Calculated properties

GFN1-xTB (tight binding) predicts that Pd7Tl (Fm-3m) has a polycrystalline longitudinal sound velocity of 3.604 km/s, a polycrystalline transverse sound velocity of 1.355 km/s and a Debye characteristic temperature from elastic data of 179.6 K.
HSE06 hybrid DFT predicts that monoclinic Zn₆SSeTe₄ (Cm, No. 8) has a computed minimum direct band gap of 2.080 eV.
MACE-MPA-0 (machine-learned potential) predicts that orthorhombic intermetallic Fe₂Ir (Cmcm, No. 63) (remark: not the ground state) has a lowest zone-centre optic mode frequency (negative when imaginary) of 61.55 1/cm.
GAM predicts that cubic intermetallic AgGa (Pm-3m, No. 221) has an enthalpy of formation of -0.07 eV per atom.
r2SCAN meta-GGA gives tetragonal Ti₂FeAuCo₂Al₂ (P-4m2, No. 115) (+1.5% (001) biaxial strain) a computed band gap of 0.00 eV.
r2SCAN meta-GGA predicts that YCr2AlO6 (R3) (R3 order with 12% unlike pairs) (remark: not the ground state) has a maximum atom-resolved spin moment of 2.604 μB and a total energy with respect to the R3 configuration with 100% unlike-atom pairs of -2.861 meV per atom.
HSE06 hybrid DFT gives monoclinic InAl₅P₂As₄ (Cm, No. 8) a computed minimum direct band gap of 2.296 eV.
r2SCAN meta-GGA gives orthorhombic iron cobalt silicide (Fe₅Co₄Si₃) (Imm2, No. 44) a unit cell dimension a of 3.938 Å, a cell length b of 11.82 Å, a unit cell dimension c of 5.570 Å, a crystal density of 7.673 g/cc and an average distance from each atom to its closest neighbor of 2.404 Å.
PBEsol+SOC predicts that hexagonal manganese iridium germanide (Mn₂Ir₃Ge) (P6₃/mmc, No. 194) (remark: not the ground state) has an electronic density of states near the Fermi level (within about 0.4 eV) of 0.813 states/eV per atom, a maximum atom-resolved spin moment of 3.887 μB and a maximum absolute local orbital moment of 0.033 μB.
PBEsol+DMFT predicts that orthorhombic ordered MnAl₁.₅Ga₁.₅ (C222, No. 21) (-1.2% (001) biaxial strain) has a maximum PM-phase persistent d-shell moment of 1.745 μB and a largest unscreened (instantaneous) d-shell local moment of 2.443 μB.
r2SCAN meta-GGA predicts that trigonal NbWCN (P3m1, No. 156) (under 6 GPa) has an electronic density of states near the Fermi level (within about 0.2 eV) of 0.429 states/eV per atom.
r2SCAN meta-GGA gives tetragonal Ti₂Mn₂VFeAl₂ (P-4m2, No. 115) (remark: doubtful) an enthalpy of formation of -0.26 eV per atom.
DFT-LDA gives hexagonal intermetallic CoNiPt₂ (P-6m2, No. 187) (lattice fixed to that of CoNiCu₂) an electronic density of states near the Fermi level (within about 0.2 eV) of 1.091 states/eV per atom, a spin polarization near EF of -54.61 % and a maximum atom-resolved spin moment of 1.652 μB.
r2SCAN meta-GGA predicts that LaYScAlO6 (R3) (-0.5% uniaxial strain along [11-20]) has a mean atomic volume of 12.4 Å³/atom.
PET-MAD-S 1.6 (machine-learned potential) predicts that hexagonal intermetallic ScAuSn (P-6m2, No. 187) has a bulk elastic modulus of 86 GPa.
Experiment gives unstrained Ba3SnO (Pm-3m) a volume of 32.34 Å³/atom (diffraction). WC predicts that antiperovskite Ba₃SnO (-1.5% strain applied along the [001] axis) has a mean atomic volume of 31.4 Å³/atom.